- SbNbC2, free-standing 2D crystal, uniaxial strain ε_yy = +1.2%, y in-plane and ⊥ shortest lattice vector: PBE theoretical smallest direct gap 1.660 eV
- orthorhombic ZrTiO4 (Pmmn): r2SCAN lattice constant a 3.478 Å, lattice constant b 3.513 Å, lattice constant c 10.39 Å, density 5.311 g/cm³, mean distance to the nearest neighbour 1.986 Å; vs observed: ZrTiO4 (orthorhombic, Pbcn): density = 5.15 g/cm³ (theoretical density from unit cell)
- PtCu3 (Pm-3m): r2SCAN volume 12.5 Å³ per atom
- GaAl5N3As3 (P3m1): r2SCAN density 4.063 g/cm³, mean distance to the nearest neighbour 2.079 Å, lattice constant a 3.533 Å, lattice constant c 17.82 Å, mean distance from the N site to its 4 nearest neighbours 2.054 Å
- MgGeN2 (R3m): HSE06 theoretical smallest direct gap 1.447 eV; vs observed: MgGeN2 (Pna21): band gap = 4.28 eV (film, optical transmittance)
- tetragonal LaCu2Ge2 (I4/mmm): PBE volume 18.5 Å³ per atom
- ScSi2TaO8 (I-4m2): LDA lattice constant a 6.440 Å, lattice constant c 5.884 Å, density 5.581 g/cm³, mean distance to the nearest neighbour 1.694 Å
- MoCu5 (Cm): LDA density 9.767 g/cm³, mean distance to the nearest neighbour 2.472 Å, lattice constant a 9.667 Å, lattice constant b 2.492 Å, lattice constant c 6.074 Å, β of the conventional cell 106.0 °
- trigonal PbSi5C6 (P3m1): PBEsol (remark: without LO-TO splitting) highest zone-center phonon 933 cm⁻¹
- ScGaO3 (R32): PBE shear modulus (Hill average) 77.31 GPa, Young's modulus (Hill average) 203.3 GPa, elastic constant C11 313.6 GPa, elastic constant C12 146.8 GPa, elastic constant C13 116.1 GPa
- tetragonal MnCl2 (P42/nmc): SevenNet-0+D3(BJ) (machine-learned potential) (remark: not the ground state; doubtful: it relaxed to a cell whose proportions differ from the given one's by over 8%) volume 25.9 Å³ per atom
- orthorhombic MoO3 (Cmcm), under biaxial strain of -2.4% in the (010) plane: rev-vdW-DF2 energy relative to the unstrained cell 18.23 meV/atom, mean in-plane stress, positive in tension -9.194 GPa